Q: What does vdW-DF3-opt2 give for the point defect Cu_Zn in SnZnAg2Te4 in I-42m (sublattice concentration 1/4) (remark: doubtful: it includes the strain energy of another functional's geometry)?
A: The energy of substitution is 0.7 eV.

Task: estimate the OFR2 result for Sc5SbSe4 in C2/m.
Answer: DOS within ~0.4 eV of E_F 0.590 states/eV per atom

Q: What does r²SCAN+rVV10 give for the (010) surface of Rb2NaMnO4 in P21/m (14.9 Å film)?
A: The calculated energy band gap is 1.5 eV.

Q: What does hybrid DFT (HSE06) give for Be2Mg4Te3Se2S in Cm?
A: The mass density is 3.712 g cm⁻³, the mean nearest-neighbour distance is 2.438 Å, the lattice parameter along the a axis is 21.84 Å, the b-axis lattice constant is 4.150 Å, the lattice constant c is 7.193 Å and the β (conventional cell) is 109.2 deg.

Task: estimate the DFT (r2SCAN) result for Co3Zr2Hf in P-3m1 (remark: doubtful).
Answer: Voigt–Reuss–Hill shear modulus 72.78 GPa, polycrystalline Young's modulus (Hill) 185.9 GPa, C11 234.8 GPa, C12 89.29 GPa, C13 92.45 GPa and C33 232.2 GPa

Task: estimate the DFT (r2SCAN) result for Mo4CrNb in P2/m.
Answer: K_0 249 GPa

Q: What does hybrid DFT (HSE06) give for the (100) surface of Zr3GaO in Cmcm (6.9 Å film)?
A: The calculated energy band gap is 0.0 eV.

Q: What does EAM (force field) give for Zr4Co in Ibam?
A: The mean atomic volume is 20 Å³ per atom.

Task: estimate the HLE17 result for the IrTa4 (100) surface in I4/m (thickness t = 10.7 Å).
Answer: work function Φ 4.2 eV

Task: estimate the DFT (PBEsol) result for the Cu3Ir (11-20) surface in R-3m (thickness t = 5.2 Å).
Answer: work function Φ 4.8 eV

Q: What does hybrid DFT (HSE06) give for pyrite-type magnesium peroxide?
A: The calculated energy band gap is 6.6 eV.
Experiment gives MgO2 (Pa-3) an optical gap of 4.41 eV (nanostructure, UV-Vis absorption).

Task: estimate the DFT (PBEsol) result for the point defect P_B in Mg3BN3 (magnesium boron nitride) in P4/mmm (sublattice concentration 1/8) (remark: doubtful: the moment doesn't fit the electron count, so bands are partly filled on this k-mesh).
Answer: cell spin magnetic moment 1.333 Bohr magnetons and largest local magnetic moment (spin contribution) 0.119 Bohr magnetons

Task: estimate the DFT (PBEsol) result for the (100) surface of AuAsTe in C2/m (5.9 Å film) (remark: doubtful).
Answer: DOS within ~0.2 eV of E_F 0.402 states/eV per atom

Q: What does DFT (r2SCAN) give for the point defect Ti_Ni^0 in AlNi2Ti in P6_3/mmc (simulation box of 32 atoms)?
A: The mean outward relaxation of the nearest neighbours around the defect is 0.092 Å and the maximum displacement of a host atom from its unrelaxed position is 0.324 Å.

Q: What does DFT (r2SCAN) give for a (001) slab of FeSb2 (iron diantimonide) in Pnnm (thickness t = 4.7 Å)?
A: The work function Φ is 4.1 eV.

Task: estimate the hybrid DFT (HSE06) result for a neutral K vacancy in KC2N2I in C2/m (24-atom cell).
Answer: calculated width of the largest electronic gap close to E_F 5.674 eV, calculated highest occupied to lowest unoccupied eigenvalue gap 0.000 eV, cell spin magnetic moment 1 Bohr magnetons and largest local magnetic moment (spin contribution) 0.133 Bohr magnetons